First-principles data

crystal & symmetry & system & functional & result & experiment \\
\hline
WMoPt4 & P4/mmm & (110) surface, 3.9 Å film & r²SCAN+SOC & work function φ 5.0 eV & - \\
TaIrSi (tantalum iridium silicide) & Pnma, No. 62 & (110) face, 6.5 Å film & HSE06 & calculated band-gap energy 0.0 eV & - \\
CrV$_2$MoN$_4$ (chromium vanadium molybdenum nitride) & P3m1, No. 156 & - & PET-OMat-S (machine-learned potential) & formation energy per atom -0.8 eV atom⁻¹ & - \\
Ta$_2$NbWC$_2$ (tantalum niobium tungsten carbide) & P3m1, No. 156 & (11-20) face, 6.2 Å film & LDA & work function φ 4.0 eV & - \\
WSeS & P-6m2 & P substituting for S, 1 in 8 & r²SCAN+rVV10 & substitutional energy 1.7 eV & - \\
A15 Nb3Al & Pm-3n & - & LAK & formation energy per atom -0.3 eV atom⁻¹ & formation enthalpy -77 kJ/mol, or -0.2 eV/atom (powder, 298 K, Knudsen effusion vapour pressure) \\
intermetallic CuIn & C2/m, No. 12 & Pb at the In position (next to 6 Cu and 6 In), 1 in 15 & HSE06 & density of states within about 0.4 eV of the Fermi energy 0.225 states/eV per atom & - \\
intermetallic Au$_2$Al & Fm-3m, No. 225 & (110) face, 4.2 Å film & EAM (force field) & γ$_{surf}$ 0.7 J/m² & - \\